C7H6N4O2 [P21/c]
functional: r²SCAN+rVV10
average Bader volume of C: 7.2 Å3
average Bader volume of H: 5.3 Å3
average Bader volume of O: 16.9 Å3
average Bader volume of N: 13.5 Å3

fergusonite YNbO$_4$
functional: GW (G0W0@r²SCAN)
theoretical minimum direct energy gap: 5.89 eV
quasiparticle residue at the top of the valence band: 0.77
quasi-particle pole strength at the conduction band bottom: 0.81
theoretical band-gap energy (incl. SOC): 5.76 eV
theoretical minimum direct band gap with spin-orbit coupling: 5.89 eV
experiment: band gap = 4.1 eV, band gap = 4.1 eV (powder, absorption edge and luminescence excitation)

Ni$_2$CoFe$_3$(PO$_4$)$_6$ [R3, No. 146]
functional: r²SCAN+U
resistivity × MFP, worst axis: 70.5 ×10⁻¹⁶ Ω m²
transport spin polarization: -4 %

Ag2MnTe3 [C2/c]
functional: r²SCAN+rVV10
Mn–Te nearest-neighbor distance: 2.73 Å
Ag–Te nearest-neighbor distance: 2.80 Å

Sr$_4$Au$_2$Zn [R$\bar{3}$m, No. 166]
functional: r²SCAN
resistivity × MFP, worst axis: 20.7 ×10⁻¹⁶ Ω m²

Sc$_6$PtAg$_5$ [Immm, No. 71]
functional: r²SCAN
mean atomic volume: 19.5 Å³ per atom

Cr$_3$MnAl$_2$ [P4mm, No. 99]
functional: r²SCAN
mean atomic volume: 13.7 Å³ per atom

ZnFe$_2$F$_6$ [P2$_1$/c, No. 14]
functional: HSE
theoretical minimum direct energy gap: 3.29 eV

FeCo$_4$Al$_5$ [P4/mmm, No. 123]
functional: r²SCAN
elastic tensor component C$_{11}$: 333 GPa
elastic tensor component C$_{12}$: 84.9 GPa
elastic tensor component C$_{13}$: 104 GPa
elastic tensor component C$_{33}$: 242 GPa
elastic tensor component C$_{44}$: 138 GPa
elastic tensor component C$_{66}$: 146 GPa

Rb$_2$Sb$_4$S$_7$ [P$\bar{1}$, No. 2]
functional: r²SCAN+rVV10
electron effective mass along a direction 10° from [10$\bar{1}$]: 0.51 m₀
electron effective mass along a direction 16° from [1$\bar{1}$1]: 4.8 m₀
m$_e$* at 17° from b: 6.6 m₀

Ca$_2$RuSn$_3$ [P6$_3$/mmc, No. 194], 99Ru Mössbauer spectrum
functional: r²SCAN
δ(Ru) relative to metallic Ru: -0.68 mm/s
Mössbauer quadrupole coupling of ruthenium: 0.28 mm/s
principal component of the electric field gradient at the ruthenium site: 3.60 ×10²¹ V/m²
EFG asymmetry parameter η at the Ru site: 0.00

Rb$_3$KAu$_2$Bi$_2$ [Pm, No. 6]
functional: r²SCAN+rVV10 shifted to the HSE06 gap
n$_∞$: 2.87
optical dielectric constant: 8.24
real refractive index (589 nm): 4.36
birefringence Δn at long wavelengths: 0.695
birefringence value (Δn) at λ = 589 nm: 1.905
lowest photon energy with direct absorption coefficient α$_{dir}$ ≥ 1 μm⁻¹: 1.85 eV

Cs4CaCd3Br12 [Im-3m]
functional: r²SCAN+rVV10
enthalpy of formation: -1.67 eV per atom

Pt$_2$InBi [P$\bar{6}$m2, No. 187]
functional: r²SCAN
ε$_2$ at 3 eV excluding the intraband (Drude) term: 14
ε$_2$ at 5 eV excluding the intraband (Drude) term: 8.1

NpNbO4 [C2/c]
functional: r²SCAN+U
theoretical minimum direct energy gap: 1.34 eV
theoretical band-gap energy (incl. SOC): 1.08 eV

MgPt$_7$In$_2$P$_2$ [I4/mmm, No. 139]
functional: r²SCAN
mean atomic volume: 18.3 Å³ per atom

Th3P4-type La$_3$S$_4$
functional: HSE
theoretical bandgap energy: 0.00 eV

KPdSn [C2/m, No. 12]
functional: r²SCAN
ε$_2$ at 0.5 eV excluding the intraband (Drude) term: 23
ε$_2$ at 0.75 eV excluding the intraband (Drude) term: 12
ε$_2$ at 1 eV excluding the intraband (Drude) term: 14
ε$_2$ at 1.25 eV excluding the intraband (Drude) term: 12
ε$_2$ at 1.5 eV excluding the intraband (Drude) term: 19
ε$_2$ at 2 eV excluding the intraband (Drude) term: 12

Na$_2$Li$_3$FeO$_4$ [Pnnm, No. 58]
functional: r²SCAN+U shifted to the HSE06 gap
lowest photon energy with direct absorption coefficient α$_{dir}$ ≥ 1 μm⁻¹: 4.54 eV
theoretical E$_{onset}$ − E$_g$: 0.22 eV
lowest photon energy with direct absorption coefficient α$_{dir}$ ≥ 10 μm⁻¹: 5.26 eV
direct absorption coefficient at 589 nm: 0.00 per μm
ideal solar cell efficiency η (thickness L = 0.5 μm, direct absorption): 0.0 %

Sc$_4$BiAsSe$_2$ [P2/m, No. 10]
functional: r²SCAN
ε$_2$ at 3 eV excluding the intraband (Drude) term: 10
ε$_2$ at 5 eV excluding the intraband (Drude) term: 8.1

CsPaV$_2$O$_7$ [P4/mmm, No. 123]
functional: r²SCAN
principal component of the electric field gradient at the cesium site: -0.79 ×10²¹ V/m²
EFG asymmetry parameter η at the Cs site: 0.00
size of the Cs NMR quadrupolar coupling C$_Q$: 0.065 MHz
highest Cs NQR frequency: 0.014 MHz
principal component of the electric field gradient at the vanadium site: 0.68 ×10²¹ V/m²
EFG asymmetry parameter η at the V site: 0.00

Sc$_2$WRu$_3$ [P$\bar{3}$m1, No. 164]
functional: r²SCAN
principal component of the electric field gradient at the scandium site: -0.24 ×10²¹ V/m²
EFG asymmetry parameter η at the Sc site: 0.00
size of the Sc NMR quadrupolar coupling C$_Q$: 1.28 MHz
highest Sc NQR frequency: 0.273 MHz
principal component of the electric field gradient at the tungsten site: 1.04 ×10²¹ V/m²
EFG asymmetry parameter η at the W site: 0.00

Rb$_3$BaBi(P$_2$O$_7$)$_2$ [P2$_1$, No. 4]
functional: r²SCAN shifted to the HSE06 gap
n$_∞$: 1.64
optical dielectric constant: 2.68
real refractive index (589 nm): 1.65
birefringence Δn at long wavelengths: 0.020
birefringence value (Δn) at λ = 589 nm: 0.022
Abbe coefficient: 53

MgAl$_2$O$_4$ [P3m1, No. 156]
functional: r²SCAN
mean atomic volume: 9.4 Å³ per atom
experiment: MgAl2O4 (Fd-3m): volume = 9.87 Å³/atom (diffraction)

Sr$_2$CuAu$_6$Al [C2/m, No. 12]
functional: r²SCAN
theoretical bandgap energy: 0.00 eV

quadruple perovskite SmCu3Fe4O12
functional: r²SCAN+U
samarium 5d occupation number per atom: 1.2
occupied Sm 5d band center relative to the valence band maximum: -3.17 eV
copper 3d occupation number per atom: 9.1
occupied Cu 3d band center relative to the valence band maximum: -3.92 eV
iron 3d occupation number per atom: 5.6
occupied Fe 3d band center relative to the valence band maximum: -5.51 eV

Y$_2$Ni$_7$P$_4$ [Pmn2$_1$, No. 31]
functional: r²SCAN
density of electronic states at ε$_F$: 0.54 per eV per atom

Pd$_6$Au$_2$BP [R$\bar{3}$, No. 148]
functional: r²SCAN
remark: metallic, and in good metals electrons carry most of the heat
ratio of bulk to shear moduli (K/G): 4.24
P-wave velocity V$_P$: 4.30 km/s
shear wave velocity: 1.82 km/s
average sound velocity: 2.06 km/s
Debye temperature: 248 K
κ$_{min}$: 0.72 W/(m·K)

LaScPd$_2$Si$_2$ [P$\bar{3}$m1, No. 164]
functional: r²SCAN
elastic tensor component C$_{11}$: 223 GPa
elastic tensor component C$_{12}$: 88.7 GPa
elastic tensor component C$_{13}$: 64.6 GPa
elastic tensor component C$_{33}$: 161 GPa
elastic tensor component C$_{44}$: 48.4 GPa
elastic tensor component C$_{14}$: 11.5 GPa

La2Au4GaAl3 [P-4m2]
functional: r²SCAN
total DOS at the Fermi energy calculated with SOC: 0.50 per eV per atom

TaNbAl$_2$ [P4/mmm, No. 123]
functional: r²SCAN
size of the Nb NMR quadrupolar coupling C$_Q$: 45.4 MHz
highest Nb NQR frequency: 7.56 MHz
principal component of the electric field gradient at the aluminum site: -2.56 ×10²¹ V/m²
EFG asymmetry parameter η at the Al site: 0.04
size of the Al NMR quadrupolar coupling C$_Q$: 9.08 MHz
highest Al NQR frequency: 2.72 MHz

Sc$_2$Ru$_3$Al$_2$ [C2/m, No. 12]
functional: r²SCAN
unscreened intraband plasma energy: 2.14 eV
smallest principal value of unscreened ħω_p: 1.76 eV
lowest plasmon energy: 16.17 eV
opaque-surface solar absorptance α$_{sol}$: 44 %
T$_{lum}$ (film thickness 10 nm): 19 %
width of the energy range where the principal components of Re ε differ in sign: 0.00 eV